Simulation summary

ScRhIrIn (space group F-43m, cubic)
functional: r2SCAN
volume-normalized absorption cross section of a small nanosphere in water (400–700 nm): 17 μm²/μm³
volume-normalized absorption cross section of a small nanosphere in water (700–1350 nm): 4.7 μm²/μm³

CuScCl₄ (space group C2/c, monoclinic)
functional: r2SCAN+rVV10
m_h* (DOS): 6.3 m0
effective density of states for holes at T = 300 K: 4e+20 cm^-3
energy offset between the first and second valence bands: 0.00 eV

potassium manganese chloride (space group Pnma, orthorhombic)
functional: r2SCAN+U
bulk modulus B: 25 GPa

Cs₂RbAg₂Br₇ (space group I4/mmm, tetragonal)
functional: r2SCAN+rVV10
plasma energy: 2.31 eV
root-mean-square Fermi velocity: 6.13 ×10⁵ m/s
figure of merit ρ_0λ: 56.8 ×10⁻¹⁶ Ω m²
ħω_p,min: 0.23 eV
maximum plasma energy ħω_p: 2.83 eV
ρλ along the most favorable axis: 38.0 ×10⁻¹⁶ Ω m²

RbLu2CuSeS3 (space group Cmcm)
functional: r2SCAN shifted to the HSE06 gap
static refractive index n(0): 2.41
ion-clamped dielectric constant: 5.81
index of refraction at 589 nm: 2.57
Δn(λ → ∞): 0.138
optical anisotropy Δn (589 nm): 0.178
energy at which direct absorption first reaches 1 per micrometre: 2.29 eV

V₃O₅F (space group C2/m, monoclinic)
functional: r2SCAN+U
volume: 10.2 Å³/atom

Pd₁₂PtCu₆ (space group R-3, rhombohedral)
functional: r2SCAN
Bader partial charge averaged over Pd sites: -0.11 e
Bader partial charge averaged over Pt sites: -0.24 e
Bader partial charge averaged over Cu sites: 0.26 e

MnCrSe₄ (space group P2/m, monoclinic)
functional: r2SCAN+rVV10
magnitude of C_Q(Cr): 0.833 MHz
max. NQR freq. (Cr): 0.443 MHz

hexagonal close-packed lanthanum
functional: r2SCAN
bulk modulus B: 22 GPa
measured: La (dhcp, P63/mmc): bulk modulus = 24.3 GPa

Pd₂Au₆Sn (space group P4₂/mnm, tetragonal)
functional: r2SCAN
spectral reflectance R(λ) at 450 nm: 49 %
spectral reflectance R(λ) at 550 nm: 55 %
spectral reflectance R(λ) at 633 nm: 65 %
spectral reflectance R(λ) at 650 nm: 66 %

YIr₃B₂ (space group P6/mmm, hexagonal)
functional: r2SCAN
optical dielectric constant (real part, 633 nm): 9.5
Im(ε) at 633 nm: 18

VNCl₄ (space group P-1, triclinic)
functional: r2SCAN+U+rVV10 shifted to the HSE06 gap
theoretical blueshift of the absorption onset from the bandgap: 0.16 eV
energy at which direct absorption first reaches 10 per micrometre: 3.49 eV
coefficient of direct absorption for 589 nm light: 0.00 per μm
ideal solar conversion efficiency of a 0.5 micron thick PV cell without phonon-assisted absorption: 7.0 %

Ba₄Sn₃MoO₁₂ (space group I4/mmm, tetragonal)
functional: r2SCAN+U
zz component of the Ba electric-field-gradient tensor in its principal axis system: 1.44 ×10²¹ V/m²
Ba quadrupolar asymmetry parameter η_Q: 0.82
magnitude of C_Q(Ba): 8.23 MHz
max. NQR freq. (Ba): 4.55 MHz
zz component of the Mo electric-field-gradient tensor in its principal axis system: -11.4 ×10²¹ V/m²
Mo quadrupolar asymmetry parameter η_Q: 0.00

Nb5As3 (space group Pnma)
functional: r2SCAN
plasma energy: 1.90 eV
root-mean-square Fermi velocity: 2.08 ×10⁵ m/s
figure of merit ρ_0λ: 31.1 ×10⁻¹⁶ Ω m²
ħω_p,min: 1.63 eV
maximum plasma energy ħω_p: 2.13 eV
ρλ along the most favorable axis: 25.3 ×10⁻¹⁶ Ω m²

UHSI (space group R3m, rhombohedral)
functional: HSE06
theoretical smallest direct band-gap energy E_g,dir: 2.67 eV

La₂Ag₄Ga₃Sn (space group P-4m2, tetragonal)
functional: r2SCAN
unscreened free-electron (Drude) plasma energy: 4.85 eV
smallest principal Drude plasma energy ħω_p: 4.17 eV
lowest plasmon energy: 11.89 eV
−Re(ε)/Im(ε) at a wavelength of 633 nm: 0.43
opaque-surface solar absorptance α_sol: 38 %
visible light transmittance of a 10 nm film: 32 %

BaAg₃Si₂ (space group C2/m, monoclinic)
functional: r2SCAN
volume-normalized absorption cross section of a small nanosphere in water (400–700 nm): 23 μm²/μm³
volume-normalized absorption cross section of a small nanosphere in water (700–1350 nm): 7.2 μm²/μm³

LaSc₃Al₄ (space group Pmma, orthorhombic)
functional: r2SCAN
interband contribution to ε_2 at 3 eV: 15
interband contribution to ε_2 at 5 eV: 6.4

La₆In₂Ga (space group P-62m, hexagonal)
functional: r2SCAN
local magnetic moment on In: -0.12 Bohr magnetons
local magnetic moment on Ga: -0.10 Bohr magnetons

Hf₁₂TiN₇ (space group R-3, rhombohedral)
functional: r2SCAN
zz component of the Ti electric-field-gradient tensor in its principal axis system: 0.35 ×10²¹ V/m²
Ti quadrupolar asymmetry parameter η_Q: 0.00
magnitude of C_Q(Ti): 2.09 MHz
max. NQR freq. (Ti): 0.447 MHz

SrIrGa (space group P4/nmm, tetragonal)
functional: r2SCAN
bulk modulus B: 45 GPa

Ti₄Co₇Ge₆ (space group Im-3m, cubic)
functional: r2SCAN
color coordinate L*: 79
a* value: -1
yellowness (b*): 2
CIELAB chroma C*: 2

RbFeMo2O8 (space group P-3)
functional: r2SCAN+U
largest local spin moment inside an integration sphere: 4.05 Bohr magnetons
measured: ordered moment = 3.9 μB (for Fe)

TbScS₃ (space group Pnma, orthorhombic)
functional: r2SCAN shifted to the HSE06 gap
static refractive index n(0): 2.60
ion-clamped dielectric constant: 6.78
index of refraction at 589 nm: 2.80
Δn(λ → ∞): 0.071
optical anisotropy Δn (589 nm): 0.093
Abbe number (ν_d): 10